First-principles data

When As6In7Sb in I-4m2 is calculated with r2SCAN, the formation energy is -0.36 eV atom⁻¹.
We ran PBEsol on a neutral Si vacancy (site 1 of 4) in TaSi4C5 in P3m1 (40-atom cell) and found that its density of states N(E) averaged over approximately EF ± 0.4 eV is 0.247 states/eV per atom.
When the (11-20) surface plane of omega-phase Ti (4.5 Å thick layer) is calculated with PBEsol, the work function Φ is 4.01 eV. Experimentally, Ti (P63/mmc) has a work function of 4.33 eV.
When BaO6SrTiZr in Pmmm is calculated with PBE (remark: doubtful: the cell and its end members may not have kept one structure), the mixing energy relative to Ba2ZrTiO6 and Sr2ZrTiO6 in the P4/mmm structure is 1.996 meV atom⁻¹.
When a neutral Nb vacancy in NbWS2Se2 in P-6m2 (24-atom cell, from the pure elements) is calculated with PBE (remark: doubtful: it includes the strain energy of another functional's geometry), the formation energy is 3.50 eV.
When the (001) surface plane of monoclinic AlGaO3 in C2/m (16.7 Å thick layer) is calculated with SevenNet-0 (machine-learned potential), the surface energy is 1.08 J/m².
When the neutral Se vacancy (VSe) (site 1 of 2) in Hf3S4Se2 in P3m1 (36-atom supercell, referenced to the pure elements) is calculated with PET-OMat-S+D3(BJ) (machine-learned potential), the formation energy is 3.42 eV.
When MnOsTi2 in Fm-3m is calculated with PBE, the mean atomic volume is 14.1 Å^3/atom.
When the (11-20) surface of MgZnO2 in R-3m (7.5 Å film) is calculated with PBEsol, the ionisation energy is 4.72 eV.
We ran PBEsol on the (110) surface plane of zinc blende BeTe (13.9 Å thick layer) and found that its mean nearest-neighbour distance is 2.400 Å, its z_max − z_min of the slab's atomic positions is 12.23 Å and its min. internuclear distance is 2.363 Å.
We ran r2SCAN+rVV10 on a neutral Te vacancy in SnTe2 in I41/amd (24-atom cell) and found that its density of states N(E) averaged over approximately EF ± 0.4 eV is 0.472 states/eV per atom.
When AlGa3O6 in Cm is calculated with LAK (remark: doubtful: it includes the strain energy of another functional's geometry), the formation energy is -2.48 eV atom⁻¹.